DFT results

HISS gives monoclinic ordered CdSe0.5Te0.5 (Cm) a calculated band gap of 1.66 eV. optB88-vdW predicts that a neutral missing silicon atom (VSi) (next to 8 Mo and 2 Si) in monoclinic Mo4Si3Ta (C2/c) (32-atom cell, from the pure elements) (remark: doubtful: it includes the strain energy of another functional's geometry) has a formation enthalpy of 1.78 eV. HSE06 hybrid DFT predicts that hexagonal Cu3Ga2Y (P6/mmm) has a density of states within about 0.4 eV of the Fermi energy of 0.380 states/eV per atom. DFT-LDA gives a 2D sheet of monoclinic FInSe (C2/m) (2 layers) an energy of cleavage of 0.21 J m-2. In experiments on bulk CaIrO3 (post-perovskite, Cmcm), the band gap is 0.34 eV (resistivity). HSE06 hybrid DFT predicts that a rhombohedral CaIrO3(0001) slab (R-3) (14.5 Å film) has a calculated band gap of 0.00 eV. BEEF-vdW predicts that trigonal Mo5N3W (P3m1) has a density of states within about 0.4 eV of the Fermi energy of 0.596 states/eV per atom. r2SCAN meta-GGA predicts that a tetragonal GaSb2Ti5(101) slab (I4/mcm) (11.5 Å film) has a calculated band gap of 0.00 eV. HSE06 hybrid DFT gives a chlorine-for-iodine substitution (ClI) in hexagonal ordered Mg0.5Hg0.5I (P63/mmc) (6.25% Cl) (remark: doubtful: the cells may differ in a second way, such as a distortion that only some of them made, so their differences needn't come from the stated change) a calculated maximum gap around the Fermi energy of 3.463 eV and a calculated E_gap (HOMO-LUMO) of 3.463 eV. DFT-LDA gives monoclinic ordered Bi2Te2.25S0.75 (Pm) (remark: doubtful: it includes the strain energy of another functional's geometry) an E_mix (ref. Bi2S3 and Bi2Te3, both Pnma) of 32.52 meV per atom. r2SCAN meta-GGA gives an iron-for-aluminum substitution (FeAl) in β1-AlCu3 (Fm-3m) (1 in 8) a lattice parameter a of 5.776 Å, an average nearest-neighbor distance at the 8-coordinate dopant site of 2.487 Å and a volumetric strain based on volume per atom of -0.299 %. MACE-MPA-0 (machine-learned potential) gives trigonal C3CrMoW (P3m1) a shear modulus (VRH average) of 155.6 GPa, a Hill-averaged Young's modulus of 405.8 GPa, an elastic stiffness c11 of 584.0 GPa, an elastic stiffness c12 of 231.6 GPa, an elastic stiffness c13 of 205.7 GPa and an elastic stiffness c33 of 654.3 GPa. HSE06 hybrid DFT predicts that a rhombohedral La2Sc(10-10) slab (R32) (7.1 Å film) has a density of states within about 0.2 eV of the Fermi energy of 1.249 states/eV per atom. r²SCAN+D3(BJ)-ATM predicts that hexagonal AsAuN2Ti4 (P-6m2) has an E_form of -1.35 eV atom⁻¹. DFT (PBEsol) predicts that the (100) surface of GaAl4N5 (I-4) (3.5 Å film) has an IP of 5.54 eV. HSE06 hybrid DFT gives a 2D sheet of rhombohedral CrS8Sb3 (R-3m) (2 layers) a total magnetic moment per atom of 0.15 μ_B/atom. r²SCAN+D3(BJ) predicts that monoclinic Se8Sn2TaZr (P2/m) has a density of states within about 0.4 eV of the Fermi energy of 0.228 states/eV per atom. DFT-LDA predicts that a tetragonal GaNi2SbZr2(110) slab (I-42d) (8.4 Å film) (remark: doubtful: it includes the strain energy of another functional's geometry) has a specific surface energy of 2.11 J m-2. DFT (PBEsol) gives a neutral aluminum-on-titanium antisite defect (AlTi) in tetragonal Al4Co5Ti (P4/mmm) (40-atom cell) (remark: doubtful) a net μ_spin per cell of 0.852 μ_B. HSE06+D3 gives a 2D sheet of monoclinic ordered PtS1.5Se0.5 (Cm) (1 layer) an energy of cleavage of 0.34 J m-2. DFT-LDA predicts that a tetragonal AsFe2Ni(100) slab (I4/mmm) (3.5 Å film) has a density of states within about 0.2 eV of the Fermi energy of 0.925 states/eV per atom, a spin polarization ratio near the Fermi energy of -45.48 % and a highest spin moment of any atom of 2.993 μ_B. HSE06 hybrid DFT gives the neutral barium self-interstitial (Ba_{i}) in tetragonal AgBa2Sn4Zn3 (P-4m2) (30-atom cell) a density of states within about 0.4 eV of the Fermi energy of 0.259 states/eV per atom. CAM-B3LYP predicts that tetragonal IrMnO4 (I41md) (remark: doubtful: the run may have ended in a false, metastable or unconverged electronic or spin state) has a calculated maximum gap around the Fermi energy of 3.200 eV, a calculated E_gap (HOMO-LUMO) of 3.200 eV and a highest spin moment of any atom of 2.721 μ_B. PET-OMat-S (machine-learned potential) predicts that hexagonal CoMg7Zn (P-6) has a shear modulus (VRH average) of 22.27 GPa, a Hill-averaged Young's modulus of 56.94 GPa, a maximum zone-centre vibrational frequency of the computational cell of 263.1 cm⁻¹, an E_mix (ref. CoZn8 and CoMg8, both P-62m) of -30.64 meV per atom, a Hill-averaged Poisson ratio of 0.278 and a vL (polycrystal) of 5.125 km/s. SOGGA predicts that rhombohedral C2Hf3N3Zr2 (R3m) has a density of states within about 0.4 eV of the Fermi energy of 0.249 states/eV per atom. DFT (PBEsol) predicts that Al8N2P4SbAs (Amm2) has a density of states within about 0.4 eV of the Fermi energy of 0.076 states/eV per atom and an E_mix (ref. Al4NP2As and Al4NP2Sb, both Pmm2) of 6.767 meV per atom. r2SCAN meta-GGA gives Mn substituting for Ag in Ba2RhAgN (P4/mmm) (1 in 6) a lattice parameter a of 5.781 Å, a lattice parameter c of 3.800 Å, an average nearest-neighbor distance at the 8-coordinate dopant site of 3.499 Å and a volumetric strain based on volume per atom of 0.338 %. r2SCAN meta-GGA gives a bismuth-for-vanadium substitution (Bi_{V}) (9-fold site) in orthorhombic O7SrV3 (Pmmn) (1 in 12) (remark: doubtful: the cell's symmetry or starting geometry may have kept it from a lower structure) an energy of substitution of 5.17 eV. r2SCAN meta-GGA predicts that an orthorhombic SSc3Se2(001) slab (Immm) (17.1 Å film) has a specific surface energy of 0.75 J m-2. DFT (PBEsol) predicts that a LiMgPdSn-type CoFeSnTi(110) slab (6.3 Å film) (remark: doubtful) has a density of states within about 0.2 eV of the Fermi energy of 0.857 states/eV per atom, a spin polarization ratio near the Fermi energy of -29.02 % and a highest spin moment of any atom of 1.294 μ_B. HSE06 hybrid DFT predicts that a neutral O interstitial in Ti4GaAlN2 (P-6m2) (32-atom cell) has a density of states within about 0.4 eV of the Fermi energy of 0.304 states/eV per atom. r2SCAN meta-GGA gives hexagonal HfPdSb (P-62m) a lattice parameter a of 6.980 Å, a lattice parameter c of 4.147 Å, a volumetric mass density of 11.58 g/cm3, a ⟨dNN⟩ of 2.725 Å and a mean interatomic distance between antimony and its 9 nearest neighbouring atoms of 2.828 Å. PET-OMat-S (machine-learned potential) predicts that monoclinic AgLa2NiZn (P21/m) has a K0 of 45 GPa.